Computed values

BaAu2SnS4 (C222_1); HSE06; calculated direct gap E_g^dir: 1.97 eV; calculated band gap with SOC: 1.57 eV
Bi2InS4Cl (C2/m); HSE06; calculated direct gap E_g^dir: 2.41 eV
KBaBiWO6 (F-43m); HSE06; calculated direct gap E_g^dir: 3.03 eV; calculated band gap with SOC: 2.52 eV
ordered Mg0.5Zn0.5O (Pnma); HSE06; calculated direct gap E_g^dir: 3.07 eV [lab value: Mg0.5Zn0.5O (alloy, P63mc): band gap = 4.5 eV (film)]